Simulation summary

Task: estimate the HSE06+BSE result for ScAl2N3 (space group P3m1) (at 16 GPa).
Answer: Eb^exc of the direct-exciton ground state 0.481 eV, optical gap (lowest bright exciton) 3.891 eV and refractive index at 589 nm including excitonic effects 2.449

Q: What does HSE06+BSE give for MgSbO2F (space group #11)?
A: The Eb^exc of the direct-exciton ground state is 0.658 eV, the optical gap (lowest bright exciton) is 4.066 eV and the refractive index at 589 nm including excitonic effects is 2.136.

Q: What does HSE06+BSE give for NbGaBaO5 (space group #15)?
A: The Eb^exc of the direct-exciton ground state is 0.748 eV and the refractive index at 589 nm including excitonic effects is 2.250.

Q: What does HSE06+BSE give for ceria (CeO2) (space group Fm-3m) (-4.5% biaxial strain in the (110) plane) (remark: doubtful)?
A: The Eb^exc of the direct-exciton ground state is 0.450 eV, the optical gap (lowest bright exciton) is 3.410 eV and the refractive index at 589 nm including excitonic effects is 2.654.
In experiments on unstrained CeO2 (Fm-3m), the refractive index is 2.18 (at 550 nm).

Q: What does G0W0+BSE give for AgRb2AsF6 (space group #225)?
A: The Eb^exc of the direct-exciton ground state is 1.794 eV, the optical gap (lowest bright exciton) is 4.312 eV and the refractive index at 589 nm including excitonic effects is 1.760.

Task: estimate the HSE06+BSE result for alpha-N (space group Pa-3) (at 3 GPa).
Answer: Eb^exc of the direct-exciton ground state 5.262 eV and refractive index at 589 nm including excitonic effects 1.488
In the lab, N2 (Pa-3) shows a refractive index of 1.22 (film, at 632.8 nm, 20 K).

Task: estimate the HSE06+BSE result for V2HfO4 (space group #74).
Answer: Eb^exc of the direct-exciton ground state 1.026 eV

Q: What does HSE06+BSE give for YScSbAsO8 (space group I-4m2)?
A: The Eb^exc of the direct-exciton ground state is 0.942 eV, the optical gap (lowest bright exciton) is 4.123 eV and the refractive index at 589 nm including excitonic effects is 1.989.

Task: estimate the HSE06+BSE result for ordered RbCl0.5Br0.5 (space group #123) (lattice fixed to that of Cs2ClBr).
Answer: Eb^exc of the direct-exciton ground state 1.197 eV, optical gap (lowest bright exciton) 4.081 eV and refractive index at 589 nm including excitonic effects 1.696

Q: What does HSE06+BSE give for NbAl2LiO6 (space group #146)?
A: The Eb^exc of the direct-exciton ground state is 1.128 eV, the optical gap (lowest bright exciton) is 4.162 eV and the refractive index at 589 nm including excitonic effects is 2.112.

Task: estimate the HSE06+BSE result for InScSe2O6F2 (space group #6).
Answer: Eb^exc of the direct-exciton ground state 1.317 eV, optical gap (lowest bright exciton) 3.938 eV and refractive index at 589 nm including excitonic effects 1.893

Task: estimate the G0W0+BSE result for AgSr2O2Br (space group #166).
Answer: Eb^exc of the direct-exciton ground state 1.185 eV and refractive index at 589 nm including excitonic effects 2.033